With DFT-r2SCAN, we obtain for B27 FeB (+1.6% (001) biaxial strain, out-of-plane dimension fixed) a net magnetization of 0.97 μ_B/atom. In experiments on unstrained FeB (Pnma), the saturation moment per atom is 0.56 μB (extrapolated to 0 K).
Calculations on SrMgCuP2 (#156) with DFT-PBE yield an electronic density of states near the Fermi level (within about 0.2 eV) of 0.485 states/eV per atom.
With optB88-vdW, we obtain for ordered TiSi0.5Ge0.5 (#187) (-2.4% (0001) biaxial strain, out-of-plane dimension fixed) (remark: doubtful) an electronic density of states near the Fermi level (within about 0.2 eV) of 0.434 states/eV per atom.
With DFT-PBE, we obtain for ScNi2Si2 (#139) a crystallographic density D_x of 5.178 g/cm^3, an average nearest-neighbour interatomic distance of 2.409 Å, an a-axis lattice constant of 3.820 Å, a c-axis length of 9.602 Å and an average of the 16 shortest interatomic distances from the Sc site of 3.004 Å. In experiments on it, a = 3.806, c = 9.579 Å (tetragonal).
Calculations on Na3ScF2Cl4 (#139) (with the lattice vectors of Na3ScF2Br4) with DFT-r2SCAN yield an average nearest-neighbour interatomic distance of 2.420 Å and an average of the 3 shortest interatomic distances from the Cl site of 2.782 Å.
With AM05, we obtain for NaAlTe2 (#38) (with the lattice vectors of AgAlTe2) an electronic density of states near the Fermi level (within about 0.2 eV) of 0.451 states/eV per atom and an average Fermi velocity of 4.796 10⁵ m/s.
Calculations on L10 CoPd (ferromagnetic (001) sheets with alternating magnetization) with DFT-PBEsol yield a net magnetization of 0.00 μ_B/atom. Measurements on CoPd (alloy, Fm-3m) find a saturation moment per atom of 1.165 μB (magnetic induction).
Calculations on SrBeTiPb2 (#129) (with the lattice vectors of CaBeTiPb2) with DFT-PBE yield a near-E_F spin polarization of -22.78 % and a maximum local spin moment of 1.046 μ_B.
Calculations on Si2CGe (#156) (P = 16 GPa) with DFT-PBEsol yield an electronic density of states near the Fermi level (within about 0.4 eV) of 0.250 states/eV per atom.
Calculations on a sheet of WTe2 with DFT-PBEsol yield an average nearest-neighbour interatomic distance of 2.716 Å, a geometric thickness (center to center of the outermost atoms) of 3.627 Å, an a-axis lattice constant of 3.501 Å and an average of the 3 shortest interatomic distances from the Te site of 2.716 Å.
Calculations on InSn (#166) with revPBE (remark: doubtful: it includes the strain energy of another functional's geometry) yield an energy relative to the C2/m phase of 1.41 meV atom⁻¹.
With DFT-PBEsol, we obtain for Sr2TiRuO6 (P4/mmm) (-2.25% biaxial strain in the (001) plane, other dimensions held) (remark: doubtful) a near-E_F spin polarization of 15.98 % and a maximum local spin moment of 0.256 μ_B.